Simulation summary

Cd2SSeTeZn (#25), 1/1 superlattice
functional: DFT (PBE)
energy of formation: -0.56 eV per atom

Co2FeNi (#156)
functional: SevenNet-0 (machine-learned potential)
energy of formation: 0.07 eV per atom

IrNi3 (#166)
functional: DFT-LDA
density of states within about 0.4 eV of the Fermi level: 1.633 states/eV per atom
spin polarisation near the Fermi level: -37.91 %
largest spin moment on one atom: 0.671 μB

Ni7Sn2Si2 (P3m1), 2 + 2 superlattice
functional: MACE-MPA-0 (machine-learned potential)
energy of formation: -0.21 eV per atom

scandium(III) oxide (Sc2O3) (#164)
functional: DFT (PBE)
volume: 11.2 Å³ per atom
measured: Sc2O3 (Ia-3): volume = 11.80 Å³/atom (diffraction)

Ge3SSe2SnTe (#6), 1/1 superlattice
functional: DFT-LDA
remark: doubtful: it includes the strain energy of another functional's geometry
energy of formation: -0.22 eV per atom

Cd2Mg2SeTe3 (#25)
functional: DFT (PBEsol)
hole mass (harmonic mean over directions): 0.281 m_e

CCo2FeSn (#123)
functional: DFT (PBE)
energy of formation: 0.00 eV per atom

LaPd2Sb2 (#129)
functional: optB88-vdW
energy of formation: -0.76 eV per atom

Cd2SSe (#115)
functional: PET-MAD-S 1.6 (machine-learned potential)
energy of formation: -0.79 eV per atom

WMoCo6 (P-6m2)
functional: RPBE
remark: doubtful: it includes the strain energy of another functional's geometry
energy of formation: -0.03 eV per atom

CsSnClBr2 (P4/mmm)
functional: MS2
remark: doubtful: it includes the strain energy of another functional's geometry
energy of formation: -1.40 eV per atom

CHf2Mo2N3 (#156)
functional: DFT (PBE)
remark: doubtful
density of states within about 0.4 eV of the Fermi level: 0.611 states/eV per atom

GaSe, sheet
functional: PET-OMat-S (machine-learned potential)
remark: doubtful: it includes the strain energy of another functional's geometry
energy of formation: -0.59 eV per atom

AgAl (#51), 3/3 superlattice
functional: DFT (PBEsol)
density of states within about 0.4 eV of the Fermi level: 0.263 states/eV per atom

AgAsBa (#194)
functional: r2SCAN meta-GGA
shear modulus (Hill average): 32.53 GPa
Young's modulus (Hill average): 80.27 GPa
elastic constant C11: 112.9 GPa
elastic constant C12: 35.43 GPa
elastic constant C13: 25.63 GPa
elastic constant C33: 68.73 GPa